At the r2SCAN level, K₃NaTe₂O₈ in P-3m1 shows a mean atomic volume of 17.3 Å³/atom. According to r2SCAN, thallium lead iodide in Cmcm has a mean atomic volume of 42.3 Å³/atom. In the lab, it shows a volume of 40.81 Å³/atom (diffraction). At the PET-OMat-S+D3(BJ) (machine-learned potential) level, ordered SrSe₀.₅S₀.₅ in P4/mmm shows a mean atomic volume of 28.5 Å³/atom. According to r2SCAN, Mg3ZnO4 in Pm-3m has a mean atomic volume of 9.4 Å³/atom. At the GFN1-xTB (tight binding) level, In4P3Sb in I-42m shows a mean atomic volume of 28.1 Å³/atom. At the LDA level, RuCoAl2 in P21 shows a mean atomic volume of 12.5 Å³/atom. According to PBEsol, FeIr3 in Pm-3m (remark: doubtful) has a mean atomic volume of 13.1 Å³/atom. According to SevenNet-0 (machine-learned potential), La₃Y₃TaNbO₁₄ in P1 has a mean atomic volume of 14.4 Å³/atom. At the PET-MAD-S 1.6+D3(BJ) (machine-learned potential) level, Sn3S4Se2 in C2/m shows a mean atomic volume of 24.0 Å³/atom. At the PBEsol level, Mn₃As₂ in C2/m shows a mean atomic volume of 13.3 Å³/atom. At the MACE-MPA-0 (machine-learned potential) level, Si4Ge3C in P-43m shows a mean atomic volume of 18.3 Å³/atom. According to EAM (force field), MoNi in P4/nmm (remark: doubtful: it relaxed to a cell whose proportions differ from the given one's by over 8%) has a mean atomic volume of 13.8 Å³/atom. At the PBEsol level, Si3C2Ge in P3m1 shows a mean atomic volume of 13.7 Å³/atom. According to PBE+D3(BJ), tantalum ditelluride in P6₃mc has a mean atomic volume of 25.3 Å³/atom. In the lab, TaTe2 (C2/m) shows a volume of 26.32 Å³/atom (diffraction). According to PET-OMat-S (machine-learned potential), MnSnAs2O8 in C2/m has a mean atomic volume of 13.6 Å³/atom. At the PET-OMAD-S+D3(BJ) (machine-learned potential) level, Ga₃PSb₂ in I-4m2 shows a mean atomic volume of 24.6 Å³/atom.